{"compound": "chromium(II) chloride", "space_group": "I4₁/amd", "method": "r²SCAN+U", "volume per atom [Å³/atom]": 24.0, "experiment": "CrCl2 (Pnnm): volume 23.00 Å³/atom (diffraction)"}